Simulation summary

In₅NP₃As in #160 | revM06 | computed band gap Eg 0.7 eV
Mg₃Hf₄Zr₂ in #2, external pressure of 2 GPa | HISS | computed band gap Eg 0.0 eV
LaAs2O4I in P4/mmm | DFT-PBEsol | computed band gap Eg 0.0 eV
PbCl₄ in #15 | rVV10 | computed band gap Eg 1.2 eV
Nb₂IrPt₅ in #139 | DFT-HSE06 | computed band gap Eg 0.0 eV
MgAl₂Se₄ in #82 | DFT-HSE06 | computed band gap Eg 3.7 eV
WVSi₂C₄ in #156 | DFT-HSE06 | computed band gap Eg 0.0 eV
SrZrO3 in C2/m | r2SCAN+D3(BJ)-ATM | computed band gap Eg 4.3 eV
ZrIr₂ in #65, with the lattice vectors of TiIr₂ | PBEsol+SOC | computed band gap Eg 0.0 eV; vs expt.: unstrained ZrIr2 (Fd-3m): band gap 0 eV (a metal, no gap)
LiHfPtGa in #216 | DD-RSH-CAM | computed band gap Eg 1.5 eV
SrPt₃Si₂ in #191, with the lattice vectors of SrPt₃Ga₂ | DFT-r2SCAN | computed band gap Eg 0.0 eV
Cu₂ZnGeTe₄ in #121, uniaxially strained by +1.5% along [100], zero transverse strain | PBEsol+D3(BJ) | computed band gap Eg 0.0 eV
hexagonal CsMgCl3 in P63/mmc | B3LYP | computed band gap Eg 6.9 eV; vs expt.: band gap 8.5 eV
Ti3Cr2 in R-3m, on the lattice of Ti3Mo2 | HISS | computed band gap Eg 0.0 eV
SnAs₃ in #25 | HSEsol | computed band gap Eg 0.0 eV
CsSnGaCl6 in P312 | r2SCAN+SOC | computed band gap Eg 3.2 eV